At the SevenNet-0+D3(BJ) (machine-learned potential) level, ZrTi₃O₈ in Cm, no. 8 (+3% equibiaxial strain in (010)) shows a strain energy E_s of 15.56 meV/atom and an average in-plane stress (tensile positive) of 6.216 GPa. According to r2SCAN meta-GGA, SrCoV3O8 in R-3m has a highest spin moment of any atom of 2.630 μB. At the PBE+U level, ScCr₃ZnO₈ in P6₃mc, no. 186 shows a volume of 11.2 Å3/atom. At the MACE-MPA-0 (machine-learned potential) level, Li₄Au₂GaPb in R3m, no. 160 (-2% equibiaxial strain in (101̄0)) shows a volume of 16.6 Å3/atom. According to DFT-LDA, Ti₃CN₂ in Cmmm, no. 65 (remark: doubtful: it includes the strain energy of another functional's geometry) has an E_f of -1.79 eV atom⁻¹. According to PET-OMat-S (machine-learned potential), Mn₂CoNi in Pmmm, no. 47 (at p = 8 GPa) has a volume of 10.3 Å3/atom. At the optB88-vdW level, NaAgO in I4/mmm, no. 139 (+1% [001] uniaxial strain) shows a theoretical minimum direct band gap of 1.392 eV. According to MACE-MPA-0 (machine-learned potential), ScB₃N₄ in Pmm2, no. 25 (remark: doubtful: it includes the strain energy of another functional's geometry) has an E_f of -0.60 eV atom⁻¹. Experiment gives Er3CoGaS7 (P63) a = 9.471 Å (powder XRD). At the DFT (PBE) level, Er3CoGaS7 in P63 shows a lattice parameter a of 9.459 Å and a c of 6.148 Å. According to AM05, YPaO₄ in I4₁/amd, no. 141 (+4.5% equibiaxial strain in (001)) has an effective mass of electrons of 2.60 m0. At the DFT (PBEsol) level, ScRh₆C₂S₂ in Pm, no. 6 (+1% equibiaxial strain in (100)) shows a first-shell Sc bond distance (max.) of 2.535 Å and a strain perpendicular to the (100) plane of -1.399 %. At the DFT (PBEsol) level, ScGaN₂ in P4/mmm, no. 123 shows a lattice parameter a of 3.082 Å, a c of 4.393 Å, a mass density of 5.679 g/cm3 and an average distance from each atom to its closest neighbor of 2.179 Å. At the PW91 level, Pd₆GeSi₂ in P6̄, no. 174 shows a volume of 14.8 Å3/atom. According to PBE+D3(BJ), Mo2S2SeTe in P3m1 (-1.5% biaxial strain in the (0001) plane) has a lowest optical phonon frequency at Γ (imaginary shown as negative) of 34.76 1/cm. At the PET-OMAD-S (machine-learned potential) level, Sb₂AsPO₁₀ in C2, no. 5 (-0.75% [001] uniaxial strain) shows a strain energy E_s of 0.495 meV/atom and a stress along the uniaxial loading direction (positive for tension) of -1.615 GPa. According to DFT (PBE), Sn₂SSe in R3̄m, no. 166 (at p = 0.5 GPa) has a lowest optical phonon frequency at Γ (imaginary shown as negative) of 23.12 1/cm. In experiments on unstrained CuCl (phase not stated), the density is 4.14 g/cm³ (cubic crystals). In experiments on unstrained CuCl (wurtzite, P63mc), a = 3.91, c = 6.42 Å (298 K). According to DFT (PBEsol), wurtzite CuCl (-1.5% equibiaxial strain in (0001)) has a lattice parameter a of 3.664 Å, a c of 6.299 Å, a mass density of 4.490 g/cm3, an average distance from each atom to its closest neighbor of 2.252 Å, a shortest Cl–neighbor distance in the first coordination shell of 2.252 Å and a first-shell Cl bond distance (max.) of 2.298 Å. At the DFT (PBEsol) level, rutile-type CaBr2 in P42/mnm (-1% uniaxial strain along [110]) (remark: without LO-TO splitting) shows an ω_max(Γ) of 208 1/cm. At the PBE+U level, layered Li₂MnO₃ in C2/m, no. 12 (remark: doubtful) shows an effective mass of electrons of 3.07 m0. At the DFT (PBE) level, Co4N in Pm-3m shows an E_f of 0.07 eV atom⁻¹. At the PET-OMat-S (machine-learned potential) level, MnFe₆Pt in Cmmm, no. 65 shows a bulk elastic modulus of 158 GPa. According to DFT (PBEsol), Cd₆S₅Se in P3m1, no. 156 (remark: without LO-TO splitting) has an ω_max(Γ) of 294 1/cm. At the r2SCAN meta-GGA level, GeSiN₂O in P2₁, no. 4 (-0.75% equibiaxial strain in (100)) shows a volume of 12.7 Å3/atom. At the SCAN level, Y₂NbTe₂S in P3̄m1, no. 164 (remark: doubtful: it includes the strain energy of another functional's geometry) shows an E_f of -1.13 eV atom⁻¹. According to AM05, CoPtSi2 in Pmm2 (remark: doubtful) has an electronic density of states near the Fermi level (within about 0.2 eV) of 0.501 states/eV per atom. According to HSE06@PBE, MgCd₂ZnO₄ in Pm, no. 6 has a theoretical minimum direct band gap of 2.000 eV. At the DFT (PBE) level, Ga₃Nb₃N₈ in Pm, no. 6 shows a volume of 14.3 Å3/atom. According to DFT (PBEsol), B₃NPAs in P3m1, no. 156 has a theoretical electronic band gap of 0.24 eV. At the PET-MAD-S 1.6+D3(BJ) (machine-learned potential) level, TiSnSe₄ in P3m1, no. 156 (+0.75% [0001] uniaxial strain) (remark: without LO-TO splitting) shows an ω_max(Γ) of 298 1/cm. At the DFT (PBE) level, CdZnTe₂ in P3m1, no. 156 shows a volume of 32.5 Å3/atom. At the DFT (PBE) level, IrNiSi₄ in C2/m, no. 12 shows an E_f of -0.46 eV atom⁻¹. According to r²SCAN0, Ce₃ZrO₈ in C2/c, no. 15 (+2.4% equibiaxial strain in (010)) has a theoretical minimum direct band gap of 4.498 eV.